Crystal  Symmetry  Case  Functional  Remark  Result  experiment
Sc2GaN3  P-3m1  uniaxially strained by -2.4% along [11-20]  DFT-LDA  without LO-TO splitting  top zone-centre optical mode 679 cm⁻¹  -
KMgScH6  P-6m2  -  r2SCAN meta-GGA  -  directional harmonic mean hole mass ⟨1/m_h*⟩⁻¹ 0.699 mₑ  -
AgNiAsCl  R3m  +1.5% biaxial strain in the (0001) plane  vdW-DF-cx  -  electronic DOS in a window of about ±0.2 eV centered on the Fermi energy 0.711 states/eV per atom; mean carrier speed at the Fermi energy 2.661 10⁵ m/s; total energy per atom referenced to zero strain 2.680 meV atom⁻¹; mean in-plane normal stress in the tension-positive convention 1.312 GPa  -
Sc3BPb  Pm-3m  -  DFT-LDA  -  longitudinal wave speed c_L in a polycrystal 5.545 km/s; polycrystalline shear wave velocity 3.487 km/s; θ_D from the mean sound velocity 427.6 K  -
SnGe3Si2N8  Imm2  -  GGA-PBE  -  effective mass of electrons 0.25 mₑ  -
Sr2HfRuO6  I4/m  uniaxially strained by -1.2% along [110]  GGA-PBE  -  average volume per atom 13.0 Å^3/atom  -
Ti2N2O  Cmc21  -  MACE-MPA-0+D3(BJ) (machine-learned potential)  -  VRH shear modulus G 23.38 GPa; aggregate Young's modulus Y (VRH) 55.79 GPa; ν_H 0.193; longitudinal wave speed c_L in a polycrystal 4.602 km/s; polycrystalline shear wave velocity 2.838 km/s; θ_D from the mean sound velocity 370.0 K  -
TiSi3O8  Fmm2  -  GGA-PBE  doubtful  effective mass of electrons 5.95 mₑ  -
Hf2Zr2S3Se5  P3m1  (0001) plane strained biaxially by +3%  PW91  -  directional harmonic mean hole mass ⟨1/m_h*⟩⁻¹ 0.530 mₑ  -
Bi2S3  R-3m  (0001) plane strained biaxially by -1.5%  r2SCAN+D4  -  average volume per atom 25.9 Å^3/atom  unstrained Bi2S3 (Pnma): volume 24.91 Å³/atom (diffraction)
NbSe2  -  2D form, +0.75% equibiaxial in-plane strain  GFN1-xTB (tight binding)  without LO-TO splitting  top zone-centre optical mode 259 cm⁻¹  -
Ba2SrTi3O9  Cmmm  -  MACE-MPA-0 (machine-learned potential)  -  ΔE_f -3.24 eV atom⁻¹  -